Calculated properties

A disordered solid solution of Ba0.371Sr0.629O2 (I4/mmm) was studied in r2SCAN, where its volume equals 15.2 Å³ per atom. A disordered solid solution of Bi0.067In0.933N (P63mc) was studied in r2SCAN, where its volume equals 15.9 Å³ per atom. A disordered solid solution of BeS0.031Te0.969 (F-43m) was studied in r2SCAN, where its volume equals 22.3 Å³ per atom. GaInO7Zn4 (P63/mmc) was studied in r2SCAN, where its volume equals 11.8 Å³ per atom. Within r2SCAN, Sr2Cu2HfS5 (C2/m) is found to have a volume of 20.6 Å³ per atom. Within r2SCAN, Ag2F6Hf (P-62m) is found to have a volume of 12.4 Å³ per atom. Within r2SCAN, a disordered solid solution of Zr1.5Sc1.5Fe2Si3 (Cmcm) is found to have a volume of 16.0 Å³ per atom. A random alloy of Ba2Sn0.722Zr0.278O4 (I4/mmm) was studied in r2SCAN, where its volume equals 16.6 Å³ per atom. Within r2SCAN, a disordered solid solution of Y3.75Hf1.25Ge4 (Pnma) (remark: The cell didn't keep the structure that is given, since it was strained by 6%, so its values are those of a distorted form) is found to have a volume of 22.7 Å³ per atom. Within r2SCAN, Ba4Hf3O10 (I4/mmm) is found to have a volume of 15.5 Å³ per atom. Within r2SCAN+U, a disordered solid solution of Ca0.5Y0.5TiO3 (Pnma) is found to have a volume of 11.4 Å³ per atom. Within r2SCAN, L12 In3Yb is found to have a volume of 24.4 Å³ per atom. In experiments on In3Yb (Pm-3m), the volume is 24.51 Å³/atom (diffraction). Within r2SCAN, Ba2BiCoO6 (I4/mmm) is found to have a volume of 14.2 Å³ per atom. Within r2SCAN+rVV10, BrOTl (Pmmn) is found to have a volume of 22.9 Å³ per atom. A disordered solid solution of Ni3Ge0.75Sn0.25 (Pm-3m) was studied in r2SCAN, where its volume equals 11.4 Å³ per atom. A disordered solid solution of PdS0.5Se0.5 (P42/m) was studied in r2SCAN, where its volume equals 18.7 Å³ per atom.